DFT results

[LDA (VWN)] GaAs [P63/mmc]: electronic density of states near the Fermi level (within about 0.2 eV) = 0.439 states/eV per atom, mean Fermi speed = 8.393 10⁵ m/s
[PET-OMat-S (machine-learned potential)] Cu5Ni [P4/mmm, No. 123]: atomic volume = 12 A^3/atom
[PBEsol] Ta2NbW2Al4 [C2/m, No. 12]: computed E_gap = 0.0 eV
[optB86b-vdW] Zr4AsSe5 [C2/m, No. 12], (001)-plane biaxial strain: +2.4%: computed E_gap = 0.0 eV
[HSE06] LaIr2Al2 [I4/mmm, No. 139]: electronic density of states near the Fermi level (within about 0.2 eV) = 0.425 states/eV per atom, Hill shear modulus = 67.52 GPa, Hill-averaged Young's modulus = 170.9 GPa, elastic stiffness c11 = 237.4 GPa, elastic stiffness c12 = 92.34 GPa, elastic stiffness c13 = 68.30 GPa
[HSE06] Mg3WN4 [C2/m]: atomic volume = 12 A^3/atom
[PBEsol] Ti3Ir [Fm-3m] (remark: not the ground state): formation energy from the elements = -0.5 eV atom⁻¹
[MS2] NaCl-type yttrium arsenide: electronic density of states near the Fermi level (within about 0.2 eV) = 0.095 states/eV per atom
[r2SCAN] trirutile cobalt tantalate: maximum local spin moment = 2.688 Bohr magnetons
[HSE12s] Hf4Fe3Pt [P4/mmm, No. 123]: electronic density of states near the Fermi level (within about 0.2 eV) = 0.340 states/eV per atom
[TASK] CaSiCl6 [Fm-3m, No. 225] (remark: doubtful): electron effective mass = 0.61 m_0
[LDA] C26H18N4Ni [Cmc21, No. 36], 3 GPa: atomic volume = 8 A^3/atom [observed: C26H18N4Ni (Cmc21) at ambient pressure: volume 9.38 Å³/atom (150 K, diffraction)]